Calculated properties

| crystal | space group | system | functional | volume [Å³ per atom] | measured |
|---|---|---|---|---|---|
| Ca3Pb3Bi6Te16 | R-3m | - | r²SCAN | 35.0 | - |
| Pb2O3 | R-3 | - | r²SCAN | 17.8 | Pb2O3 (P21/c): volume 15.28 Å³/atom (diffraction) |
| Y3RhSn2 | Pnma | - | r²SCAN | 26.1 | - |
| Ta3SnC2 | P63/mmc | - | r²SCAN | 14.0 | - |
| Sr2IrVO6 | I4/m | - | r2SCAN+U | 11.7 | - |
| LiMoTe2Cl | R3m | - | r2SCAN+rVV10 | 23.5 | - |
| Zr32CuC31 | Pm-3m | no spin | r²SCAN | 13.2 | - |
| La2YPt2 | R-3 | - | r²SCAN | 26.8 | - |
| Mg3Cr2F12 | P-421m | - | r²SCAN | 11.3 | - |
| NaSbSe2 | R-3m | - | r2SCAN+rVV10 | 25.4 | - |
| Tl2GaCl9 | C2221 | - | r2SCAN+rVV10 | 29.2 | - |
| CsOs8Si6As2 | P4/mmm | - | r²SCAN | 16.3 | - |
| AsS3 | R-3c | - | r2SCAN+rVV10 | 27.6 | - |
| CoAlO3 | P63/mmc | no spin | r²SCAN | 8.9 | - |
| ordered ZrSiTe0.5Se0.5 | P4mm | - | r²SCAN | 21.1 | - |
| Mo2PdB2 | Pmmn | - | r²SCAN | 11.2 | - |
| Na2Si7As6 | C2/m | - | r2SCAN+rVV10 | 22.8 | - |
| Zr4BN3 | Pm-3m | - | r²SCAN | 12.6 | - |
| Sr3Sc4Zn10 | P-6m2 | - | r2SCAN+rVV10 | 22.9 | - |
| Ni26IrPt4AuGe30BSb | Pm | - | r²SCAN | 13.9 | - |
| Ru2TlP2 | I4/mmm | - | r²SCAN | 20.8 | - |
| LuCuO2 | R-3m | - | r²SCAN | 14.6 | - |
| Cs3Mg3CH3Br8 | Ama2 | - | r2SCAN+rVV10 | 26.2 | - |
| Zn2Ti3O8 | Pmn21 | - | r²SCAN | 10.7 | - |